Calculated properties

Compound & Symmetry & System & Theory & Remark & Result & measured \\
\hline
Ti6AlInC2 & Pmma & +3% biaxial strain in the (100) plane & DFT (LDA) & - & DOS within ~0.4 eV of E$_F$ 0.742 states/eV per atom & - \\
Ga5As4Sb & R3m & -2% biaxial strain in the (10-10) plane & vdW-DF-C09 & - & strain energy 7.814 meV per atom; average in-plane stress (tensile positive) -2.645 GPa & - \\
Cu2NiO3 & P42/mmc & -1.2% uniaxial strain along [110] & AM05 & - & DOS within ~0.4 eV of E$_F$ 0.628 states/eV per atom & - \\
orthorhombic BaCl$_2$ & Pnma & - & DFT-r2SCAN & - & cell volume per atom 30 Å^3/atom & volume 29.24 Å³/atom (diffraction) \\
TiHfSi$_2$ & Cmmm & P = 10 GPa & DFT-r2SCAN & - & DOS within ~0.2 eV of E$_F$ 0.420 states/eV per atom & - \\
AgSbS$_2$ & R$\bar{3}$ & - & DFT-PBE & - & calculated E$_{gap}$ 0.3 eV & AgSbS2 (phase not stated): band gap 1.73 eV \\
Cd$_2$TeSe & Cm & uniaxial strain ε = -3% along [010] & DFT-PBE & - & cell volume per atom 32 Å^3/atom & - \\
Ga$_2$PAs & Pmn2$_1$ & +2% equibiaxial strain in (001) & DFT-PBEsol & doubtful & average ε$_∞$ 12.49; n$_∞$ (orientational average) 3.535 & - \\
IrPdSi & P$\bar{6}$2m & - & DFT-PBEsol & - & formation energy -0.6 eV per atom & - \\
hexagonal Gd$_2$O$_3$ & P$\bar{3}$m1 & uniaxial strain ε = +2.4% along [0001] & rigid-ion Morse (force field) & - & cell volume per atom 15 Å^3/atom & unstrained Gd2O3 (Ia-3): volume 15.70 Å³/atom (diffraction) \\
SnNi$_2$Au & Amm2 & - & DFT-PBE & - & DOS within ~0.2 eV of E$_F$ 0.698 states/eV per atom & - \\
Mg4Ni6O13 & Fmm2 & - & PBE+U & - & length of lattice vector a 12.03 angstrom; lattice parameter b 12.04 angstrom; cell length c 8.498 angstrom & - \\
ReMo$_3$S$_4$Se$_4$ & P$\bar{6}$m2 & - & DFT-r2SCAN & - & DOS within ~0.4 eV of E$_F$ 0.185 states/eV per atom; spin polarisation in the vicinity of the Fermi level 45.44 %; largest local magnetic moment (spin contribution) 0.742 μ_B & - \\
TaW$_7$ & C2/m & - & r²SCAN+rVV10 & doubtful: it includes the strain energy of another functional's geometry & formation energy -0.1 eV per atom & - \\
Cd$_4$SSe$_2$Te & P3m1 & +1% equibiaxial strain in (0001) & DFT-r2SCAN & - & calculated E$_g$^dir 0.545 eV & - \\
Zr5Nb & Pmmm & - & DFT (LDA) & - & cell volume per atom 21 Å^3/atom & - \\
CaAgCoAs2 & I-4m2 & -1.5% biaxial strain in the (001) plane & DFT-PBE & - & DOS within ~0.4 eV of E$_F$ 0.689 states/eV per atom; largest local magnetic moment (spin contribution) 1.351 μ_B; strain energy 1.176 meV per atom; average in-plane stress (tensile positive) -0.688 GPa & - \\
Mo2SeS3 & - & sheet, -0.8% biaxial strain in its plane & DFT-PBE & - & E$_{vac}$ − E$_{VBM}$ 5.7 eV & - \\
Sn5Ge & F222 & - & PET-OMAD-S (machine-learned potential) & - & cell volume per atom 25 Å^3/atom & - \\
WZn$_6$O$_8$ & Fm$\bar{3}$m & - & DFT (LDA) & doubtful & lowest optical phonon frequency at Γ (imaginary shown as negative) 50.29 cm-1 & - \\
ZrSi$_4$C$_3$Ge$_2$ & P3m1 & - & GFN1-xTB (tight binding) & - & cell volume per atom 16 Å^3/atom & - \\
SiSn & P6$_3$mc & - & CHGNet 0.3.0 (machine-learned potential) & - & E − E(P3m1) 2.92 meV per atom & - \\
TaPbSe2S2 & - & sheet & DFT-PBE & doubtful & vacuum work function 5.5 eV & - \\
InAgTe$_2$ & P$\bar{4}$m2 & P = 0.5 GPa & PET-MAD-S 1.6 (machine-learned potential) & - & lowest optical phonon frequency at Γ (imaginary shown as negative) 31.00 cm-1 & - \\
Zn$_2$PI & P$\bar{6}$m2 & P = 0.5 GPa & PET-OMat-S (machine-learned potential) & - & cell volume per atom 22 Å^3/atom & - \\
VHfO$_4$ & P$\bar{4}$2$_1$m & FM ordering & DFT-PBEsol & - & formation energy -3.0 eV per atom & - \\
WTa$_3$C$_2$ & P$\bar{3}$m1 & ordered, space group P$\bar{3}$m1, 25% unlike pairs & DFT-PBEsol & - & formation energy -0.5 eV per atom & - \\
Ta$_2$O$_5$ & C2/m & uniaxial strain ε = -1.6% along [010] & HSE06@PBE & - & calculated E$_{gap}$ 5.0 eV & unstrained Ta2O5 (phase not stated): band gap 3.85 eV (crystalline) \\
ZrHfO$_4$ & P2$_1$ & ε$_{biax}$ = -3.6% in the (001) plane, all other strains zero & PBE0@PBE & - & calculated E$_g$^dir 6.635 eV & - \\
Rb$_3$NaH$_4$ & Fmm2 & - & DFT-PBE & doubtful & harmonic mean of the directional hole effective masses 1.839 m₀ & - \\
Mg2SSe & R3m & - & HSE06@PBE & - & calculated E$_g$^dir 3.657 eV & - \\
Zn$_3$Sn$_2$CdO$_6$ & Pmm2 & - & DFT-HSE06 & - & calculated E$_{gap}$ 0.9 eV & - \\